Calculated properties

When Mg3BN3 (P4/mmm) (-1% uniaxial strain along [001]) is calculated with vdW-DF3-opt1, the volume is 10.6 Å³ per atom. Experiment gives unstrained Mg3BN3 (P63/mmc) a volume of 12.46 Å³/atom (diffraction). When Cd₄SSeTe₂ (R3m) ((0001) biaxial strain, ε = +0.5%) is calculated with DSH+SOC, the calculated E_gap is 0.93 eV. We ran rMS-RPBEl on W₃Nb (Ama2) (remark: doubtful) and found that its density of states within about 0.2 eV of the Fermi energy is 0.682 states/eV per atom. We ran r2SCAN on ZrCuSiAs-type CeCuOSe (P4/nmm) (fixed CeCuOTe cell) and found that its calculated E_gap is 0.25 eV. When K2Li4AsSb (Pmm2) is calculated with PBEsol, the incompressibility is 19 GPa. We ran MACE-MPA-0 (machine-learned potential) on Ti₆In₂N (P4/mmm) and found that its elastic constant C44 is 87.81 GPa, its polycrystalline Poisson's ratio ν (Hill average) is 0.287, its vL (polycrystal) is 5.517 km s⁻¹, its transverse elastic wave velocity in the polycrystal is 3.016 km s⁻¹ and its Debye temperature from elastic constants is 394.4 K. When Si₂CGe (P3m1) ((0001) in-plane biaxial strain of +2.4%, no out-of-plane cell relaxation) is calculated with r2SCAN, the average distance from each atom to its closest neighbor is 2.063 angstrom, the d_min(C–first shell) is 1.926 angstrom and the maximum first-shell bond length around carbon is 2.114 angstrom. We ran r2SCAN on CsK₂ScP₂O₈ (P3̄m1) (uniaxial strain ∥ [112̄0]: -1.2%) and found that its low-frequency dielectric constant is 9.2.